Computed values

With DFT (PBEsol), we obtain for RuIr₂ (space group P3̄m1) (remark: without LO-TO splitting) a highest zone-center phonon of 241 cm⁻¹. With vdW-DF3-opt2, we obtain for Ta₂Nb₄Mo₃W₃ (space group I4/mmm) a density of states within about 0.4 eV of the Fermi level of 0.728 states/eV per atom and an energy of mixing from TaNb2Mo3 and TaNb2W3 in the P4/mmm structure of 0.201 meV/atom. With MACE-MPA-0 (machine-learned potential), we obtain for Ta2Nb3 (space group Fmmm) a bulk modulus of 177 GPa. With hybrid DFT (HSE06), we obtain for CsCl-type IrAl (under biaxial strain of +0.75% in the (110) plane) a density of states within about 0.2 eV of the Fermi level of 0.147 states/eV per atom, an energy relative to the unstrained cell of 2.275 meV/atom and a mean in-plane stress, positive in tension of 3.571 GPa. Calculations on beta-GaSe (space group P63/mmc) with HSE06+D3(BJ) yield a calculated smallest direct gap of 1.740 eV. In the lab, it shows a smallest direct gap of 1.97 eV (powder, diffuse reflectance). With PET-OMat-S (machine-learned potential), we obtain for Sc₃Pd₂Ga (space group P4/mmm) a volume of 18.5 Å³ per atom. Calculations on Ba₂Ag₂SeTeBr₂ (space group P4mm) with DFT (PBEsol) yield a formation energy of -1.35 eV per atom. With PET-OMat-S (machine-learned potential), we obtain for CoAu₃ (space group R3̄m) a formation energy of 0.15 eV per atom. Calculations on CsZnInBr₆ (space group P312) with DFT (PBEsol) yield an electron effective mass of 0.54 electron masses. With MACE-MPA-0 (machine-learned potential), we obtain for Mn₂Co₃Al (space group Cmmm) (under biaxial strain of +2.25% in the (100) plane) a lowest optical phonon at the zone centre (negative if imaginary) of 132.6 cm⁻¹. Calculations on NiTe (space group R-3m) with hybrid DFT (HSE06) yield a calculated band gap of 0.00 eV. Calculations on Pt₃S (space group Cmcm) with BEEF-vdW yield a volume of 16.9 Å³ per atom. With DFT (r2SCAN), we obtain for Sr2ZnAgP2 (space group P-6m2) a volume of 23.1 Å³ per atom. With v2-sregTM, we obtain for BaIrF6 (space group R-3m) (+1.5% biaxial strain in the (11-20) plane) a magnetic moment of 0.12 μB per atom. Calculations on Rb4PbP2 (space group R-3m) with DFT (r2SCAN) yield a volume of 43.5 Å³ per atom. With DFT (r2SCAN), we obtain for CaCo₂SiSb (space group I4mm) (under biaxial strain of -1.2% in the (001) plane) a density of states within about 0.2 eV of the Fermi level of 0.464 states/eV per atom, an energy relative to the unstrained cell of 2.434 meV/atom and a mean in-plane stress, positive in tension of -2.155 GPa. With r²SCAN-L, we obtain for Sr₂Au₃Ge (space group R3̄m) (under biaxial strain of -0.75% in the (0001) plane) a calculated band gap of 0.00 eV. Calculations on BaSi₆N₈O (space group Imm2) (-3.6% biaxial strain in (001), no Poisson relaxation) with B3LYP yield a calculated band gap of 6.21 eV. Calculations on RbHI₂ (space group I4/mcm) with HSE06+BSE yield a binding energy of the lowest direct exciton of 0.719 eV, an energy of the lowest bright exciton of 4.142 eV and a refractive index at 589 nm with excitons of 2.099. Calculations on half-Heusler TiCoSb (space group F-43m) (+0.8% biaxial strain in the (001) plane) with DFT-LDA yield a volume of 16.1 Å³ per atom. With optB86b-vdW, we obtain for TiNbS₃Se (space group Cm) (remark: doubtful: it includes the strain energy of another functional's geometry) a formation energy of -1.24 eV per atom. With DFT (PBEsol), we obtain for Cs₂Te₅ (space group C2/m) a volume of 40.3 Å³ per atom. Calculations on YIn₂GaN₄ (space group P4̄2m) with PET-OMat-S (machine-learned potential) yield a formation energy of -0.42 eV per atom. Calculations on Sr₂ZrO₃F₂ (space group P4/nmm) with SevenNet-l3i5 (machine-learned potential) yield a formation energy of -3.43 eV per atom.